{"formula": "ZrO2", "sg": "Pca21", "case": "(100) surface, 7.9 Å film", "measured": "ZrO2 (monoclinic, P21/c): mean surface energy 2.9 J/m² (surface enthalpy, hydrated surface, averaged over facets, calorimetry on nanoparticles)", "xc": "rSCAN", "remark": "doubtful: it includes the strain energy of another functional's geometry", "surface energy per unit area [J/m^2]": 1.41}
{"formula": "monoclinic Al2Ga6PAs7", "sg": "Cm, monoclinic", "xc": "MACE-MPA-0 (machine-learned potential)", "atomic volume [A^3/atom]": 23.2}
{"formula": "monoclinic SnSi2O6", "sg": "C2, monoclinic", "case": "neutral V_O defect (site 2 of 3), 36-atom host supercell", "xc": "HSE06@PBE", "calculated maximum gap around the Fermi energy [eV]": 4.287, "calculated electronic gap between occupied and empty levels [eV]": 4.287}
{"formula": "monoclinic SnHfGeSiO8", "sg": "P2, monoclinic", "xc": "RPBE", "remark": "doubtful: it includes the strain energy of another functional's geometry", "E_form [eV per atom]": -1.97}
{"formula": "TiClF", "sg": "P63/mmc", "xc": "DFT-PBEsol", "total magnetic moment per atom [μ_B/atom]": 0.29}
{"formula": "trigonal LaTiTaO6", "sg": "P312, trigonal", "xc": "DFT-PBE", "a-axis lattice constant [Å]": 5.254, "lattice parameter c [Å]": 5.202, "theoretical density [g/cm^3]": 6.193, "⟨d_NN⟩ [Å]": 2.036, "shortest nearest-neighbor distance [Å]": 1.980}
{"formula": "rhombohedral InGaAsBi", "sg": "R3m, rhombohedral", "case": "Pb_In defect, 1/7 substitution", "xc": "DFT-PBE", "remark": "doubtful: it includes the strain energy of another functional's geometry", "substitution energy E_sub [eV]": 0.77}
{"formula": "trigonal ordered W0.5Mo0.5Ge", "sg": "P-3m1, trigonal", "case": "(10-10) slab, 10.9-Å-thick slab", "xc": "DFT-PBEsol", "WF [eV]": 4.46}
{"formula": "L10 NiFe", "sg": "P4/mmm", "case": "(110) surface, 5.2 Å film", "xc": "DFT-PBEsol", "remark": "doubtful", "DOS spin polarization near E_F [%]": -58.92}
{"formula": "InBr", "sg": "Cmcm", "measured": "a = 4.46, b = 12.39, c = 4.73 Å (diffraction, on the paper's own axes), density 4.96 g/cm³ (orthorhombic, 298 K)", "xc": "DFT-r2SCAN", "a-axis lattice constant [Å]": 4.578, "unit cell dimension b [Å]": 12.42, "lattice parameter c [Å]": 4.576, "theoretical density [g/cm^3]": 4.969, "⟨d_NN⟩ [Å]": 2.986, "mean Br–neighbor distance (5 nearest neighbors) [Å]": 3.225}
{"formula": "monoclinic RhSi", "sg": "P21/c, monoclinic", "case": "(010) slab, 9.2-Å-thick slab", "xc": "DFT-PBE", "⟨d_NN⟩ [Å]": 2.390, "slab thickness between the outermost nuclei [Å]": 7.515, "shortest nearest-neighbor distance [Å]": 2.332}
{"formula": "δ-TaNi3", "case": "(100) slab, 4.3-Å-thick slab", "xc": "DFT-PBEsol", "remark": "doubtful: it includes the strain energy of another functional's geometry", "surface energy per unit area [J/m^2]": 2.79}
{"formula": "ZnNiTe2", "sg": "P-3m1", "xc": "DFT-PBEsol", "a-axis lattice constant [Å]": 4.218, "lattice parameter c [Å]": 5.208, "theoretical density [g/cm^3]": 7.847, "⟨d_NN⟩ [Å]": 2.656, "shortest nearest-neighbor distance [Å]": 2.604}
{"formula": "hexagonal GaTe", "sg": "P63/mmc", "case": "sheet, 1 layer", "measured": "GaTe (P63/mmc): smallest direct gap 1.45 eV (film, optical transmission)", "xc": "PBEsol+D3(BJ)", "calculated VBM–CBM gap [eV]": 1.51}
{"formula": "hexagonal Ba3N", "sg": "P63/mcm, hexagonal", "case": "Sr_Ba defect, 1/18 substitution", "xc": "vdW-DF-C09", "D(E) averaged from about 0.4 eV below to about 0.4 eV above E_F [states/eV per atom]": 0.630}
{"formula": "monoclinic TaMo3Se8", "sg": "Cm, monoclinic", "xc": "r2SCAN+D3(BJ)", "atomic volume [A^3/atom]": 20.7}